Calculations on RbO in P63/mmc with GGA-PBE (remark: doubtful) yield a hole mass (harmonic mean over directions) of 2.545 m_e. With RPBE+D3+SOC, we obtain for rock-salt MgSe in Fm-3m a volume of 20.5 Å³ per atom. In the lab, HfN (Fm-3m) shows a plasma energy of 8.01 eV (film, 295 K, Drude-Lorentz fit to published optical spectra). Calculations on rock-salt HfN in Fm-3m (-3.6% (110) biaxial strain) with GGA-PBEsol yield a density of states within about 0.2 eV of the Fermi level of 0.277 states/eV per atom, a mean Fermi velocity of 11.28 10⁵ m/s, a Drude plasma energy (mean over directions) of 9.466 eV, a resistivity times mean free path, ρλ (mean over directions) of 6.496 10⁻¹⁶ Ω m², an energy relative to the unstrained cell of 53.72 meV/atom and a mean in-plane stress, positive in tension of -22.47 GPa. Calculations on AlBNP in R3m (+3% shear strain between [1-100] and [0001]) with PET-MAD-S 1.6+D3(BJ) (machine-learned potential) yield an energy relative to the unstrained cell of 2.643 meV/atom and a shear stress of 2.516 GPa. With GGA-PBEsol, we obtain for RuSe2 in Pa-3 (at 3 GPa) a Poisson's ratio (Hill average) of 0.248, a longitudinal speed of sound in a polycrystal of 6.137 km/s, a transverse speed of sound in a polycrystal of 3.552 km/s and an elastic Debye temperature of 456.6 K. Calculations on w-BN (-0.8% (11-20) biaxial strain) with mBJ yield an electron effective mass of 0.43 electron masses. Calculations on InAuPtSn in P3m1 with r²SCAN yield a density of states within about 0.2 eV of the Fermi level of 0.416 states/eV per atom and a mean Fermi velocity of 9.033 10⁵ m/s. With GGA-PBE, we obtain for AlB2-type MgB2 in P6/mmm (+1.6% uniaxial strain along [0001]) a resistivity times mean free path, ρλ (in the basal plane) of 8.349 10⁻¹⁶ Ω m², a resistivity times mean free path, ρλ (along c) of 11.61 10⁻¹⁶ Ω m², an energy relative to the unstrained cell of 1.901 meV/atom and a uniaxial stress, positive in tension of 3.795 GPa. Calculations on B2 MgAg in Pm-3m with GGA-PBEsol (remark: without LO-TO splitting) yield a highest zone-center phonon of 211 cm⁻¹. Calculations on Cs3KF4 in Pm-3m with GGA-PBEsol yield an electron effective mass of 0.44 electron masses. With GGA-PBE, we obtain for Ag3Cu3Sn2 in P-6m2 a density of states within about 0.2 eV of the Fermi level of 0.283 states/eV per atom. Calculations on LaGeSi in P63/mmc with PET-OMAD-S (machine-learned potential) yield a volume of 22.0 Å³ per atom. Calculations on InBPSb in R3m with GGA-PBEsol yield a lattice constant a of 3.899 Å, a lattice constant c of 19.58 Å, a density of 5.381 g/cm³, a mean distance to the nearest neighbour of 2.187 Å, a shortest distance from P to its first shell of neighbours of 1.950 Å and a longest distance from P to its first shell of neighbours of 1.950 Å. Calculations on tetragonal BaO2 in I4/mmm (-1.2% biaxial strain in the (001) plane) with SevenNet-0 (machine-learned potential) yield an energy relative to the unstrained cell of 2.643 meV/atom and a mean in-plane stress, positive in tension of -2.091 GPa. As measured, Sb (R-3m) has a shear modulus of 20 GPa (trigonal), a Young's modulus of 77.9 GPa (as-cast), a C11 of 99.4 GPa (single crystal, 298 K), a C12 of 31.4 GPa (trigonal, single crystal, 298 K), a C13 of 26.4 GPa (single crystal, 298 K) and a C33 of 42.73 GPa (single crystal, 298 K). With GGA-PBEsol, we obtain for rhombohedral Sb in R-3m a shear modulus (Hill average) of 29.27 GPa, a Young's modulus (Hill average) of 72.02 GPa, an elastic constant C11 of 100.9 GPa, an elastic constant C12 of 27.59 GPa, an elastic constant C13 of 27.61 GPa and an elastic constant C33 of 52.41 GPa. With LDA, we obtain for rhombohedral NaN3 (ε_[0001] = +2%, uniaxial) a computed smallest direct gap of 4.191 eV. In experiments on RbI (Fm-3m) at ambient pressure, the electron mass is 0.72 m_e (polaron mass, low temperature, cyclotron resonance). With GLLB-SC, we obtain for rock-salt RbI (pressurized to 1 GPa) an electron effective mass of 0.35 electron masses. Calculations on MgZn3Se4 in I-42m with HSE06@PBE yield a computed band gap of 2.62 eV. When unstrained Cu (Fm-3m) is measured, the plasma energy is 8.88 eV (Drude fit to measured dielectric function) and the plasma energy is 8.76 eV (Drude fit to optical data). With vdW-DF-cx, we obtain for Cu in Fm-3m (-2.4% biaxial strain in the (001) plane) a density of states within about 0.2 eV of the Fermi level of 0.285 states/eV per atom, a mean Fermi velocity of 11.37 10⁵ m/s, a Drude plasma energy (mean over directions) of 9.306 eV, a Drude plasma energy (in the basal plane) of 9.284 eV, a Drude plasma energy (along c) of 9.350 eV and a resistivity times mean free path, ρλ (mean over directions) of 6.480 10⁻¹⁶ Ω m². Calculations on NbMoN2 in Pmm2 with LDA yield a density of states within about 0.2 eV of the Fermi level of 0.382 states/eV per atom, a mean Fermi velocity of 4.644 10⁵ m/s, a Drude plasma energy (mean over directions) of 4.964 eV and a resistivity times mean free path, ρλ (mean over directions) of 10.55 10⁻¹⁶ Ω m². Calculations on CdAlGaS4 in I-4 with GGA-PBEsol yield a volume of 22.1 Å³ per atom. Calculations on elpasolite Rb2NaInF6 with PET-OMAD-S (machine-learned potential) yield a bulk modulus of 39 GPa. Calculations on Ga2BAs2Sb in I-4m2 with GGA-PBEsol (remark: without LO-TO splitting) yield a highest zone-center phonon of 550 cm⁻¹. Calculations on NaNCO in R3m (+1% (0001) biaxial strain) with optB88-vdW yield a hole mass (harmonic mean over directions) of 2.430 m_e.